## InGaAsSb (space group Pm), -4.5% biaxial strain in the (010) plane
GGA-PBEsol results
a: 7.137 Å
b: 4.481 Å
unit-cell edge length c: 10.10 Å
ρ: 5.882 g/cc
average nearest-neighbor distance ⟨dNN⟩: 2.508 Å
smallest first-neighbour distance of arsenic: 2.398 Å

## HfTa3C4 (space group C2/m), -1% biaxial strain in the (100) plane
r²SCAN results
a: 10.63 Å
b: 3.153 Å
unit-cell edge length c: 5.457 Å
ρ: 14.18 g/cc
average nearest-neighbor distance ⟨dNN⟩: 2.228 Å
smallest first-neighbour distance of tantalum: 2.218 Å

## Cd3ZnS2Se2 (space group Pm), -0.75% uniaxial strain along [010]
GGA-PBE results
a: 6.916 Å
b: 4.152 Å
unit-cell edge length c: 7.304 Å
ρ: 4.946 g/cc
average nearest-neighbor distance ⟨dNN⟩: 2.513 Å
smallest first-neighbour distance of selenium: 2.497 Å

## Ge4Si3C (space group Cm), -2.4% biaxial strain in the (001) plane
r²SCAN results
a: 13.49 Å
b: 3.667 Å
unit-cell edge length c: 6.492 Å
ρ: 4.445 g/cc
average nearest-neighbor distance ⟨dNN⟩: 2.158 Å
smallest first-neighbour distance of silicon: 1.939 Å

## V6CN5 (space group P2/m), +2% biaxial strain in the (001) plane
r²SCAN results
a: 5.137 Å
b: 2.961 Å
unit-cell edge length c: 7.035 Å
ρ: 6.016 g/cc
average nearest-neighbor distance ⟨dNN⟩: 2.048 Å
smallest first-neighbour distance of nitrogen: 2.055 Å

## Ca3Ni7C2 (space group P63/mmc)
GGA-PBE results
a: 5.151 Å
unit-cell edge length c: 13.90 Å

## rock-salt VC (space group Fm-3m), at 3 GPa
GGA-PBEsol results
a: 4.117 Å
ρ: 5.994 g/cc
average nearest-neighbor distance ⟨dNN⟩: 2.058 Å
measured: VC (B1, Fm-3m) at ambient pressure: a = 4.173 Å; VC (fcc, Fm-3m) at ambient pressure: density = 5.83 g/cm³ (from lattice parameter)

## Ru2CoPdSi8 (space group R-3m)
GGA-PBE results
a: 3.884 Å
unit-cell edge length c: 40.87 Å
ρ: 5.524 g/cc
average nearest-neighbor distance ⟨dNN⟩: 2.391 Å

## Ti2W5 (space group Fmmm), +1.5% uniaxial strain along [001]
GGA-PBEsol results
a: 3.132 Å
b: 4.465 Å
unit-cell edge length c: 31.59 Å
ρ: 15.26 g/cc
average nearest-neighbor distance ⟨dNN⟩: 2.727 Å
smallest first-neighbour distance of tungsten: 2.727 Å

## ZrPtS4 (space group C2/m)
PBE+D3(BJ) results
a: 12.57 Å
b: 3.589 Å
unit-cell edge length c: 5.853 Å
ρ: 5.714 g/cc
average nearest-neighbor distance ⟨dNN⟩: 2.448 Å
lattice angle β of the conventional cell: 114.2 deg

## NaAgAs (space group P63/mmc)
r²SCAN results
a: 4.637 Å
unit-cell edge length c: 6.251 Å
ρ: 5.871 g/cc
average nearest-neighbor distance ⟨dNN⟩: 2.818 Å

## YSc2Ga2N5 (space group R3m)
r²SCAN results
a: 3.185 Å
unit-cell edge length c: 38.48 Å
ρ: 5.720 g/cc
average nearest-neighbor distance ⟨dNN⟩: 2.222 Å

## alpha-ZrSi (space group Pnma)
r²SCAN results
a: 7.007 Å
b: 3.794 Å
unit-cell edge length c: 5.314 Å
ρ: 5.609 g/cc
average nearest-neighbor distance ⟨dNN⟩: 2.601 Å
shortest distance between zirconium and a neighbouring atom: 2.739 Å
measured: a = 6.993, b = 3.784, c = 5.3 Å (powder, Debye-Scherrer XRD, on the paper's own axes), density = 5.65 g/cm³ (FeB type, x-ray)

## Sc2ZnSnO6 (space group P-6m2), at 8 GPa
GGA-PBEsol results
a: 3.443 Å
unit-cell edge length c: 11.16 Å
ρ: 5.362 g/cc
average nearest-neighbor distance ⟨dNN⟩: 1.982 Å
smallest first-neighbour distance of scandium: 2.041 Å
distance from scandium to the furthest atom in its first coordination sphere: 2.041 Å

## SrFe2ZrO6 (space group Imm2), +0.5% biaxial strain in the (001) plane
GGA-PBEsol results
a: 5.450 Å
b: 7.523 Å
unit-cell edge length c: 5.276 Å
ρ: 5.934 g/cc
average nearest-neighbor distance ⟨dNN⟩: 1.986 Å
smallest first-neighbour distance of iron: 1.869 Å

## SnPbHf2O6 (space group Amm2), +2% biaxial strain in the (010) plane
r²SCAN results
a: 8.330 Å
b: 5.745 Å
unit-cell edge length c: 6.062 Å
ρ: 8.916 g/cc
average nearest-neighbor distance ⟨dNN⟩: 2.080 Å
smallest first-neighbour distance of tin: 2.160 Å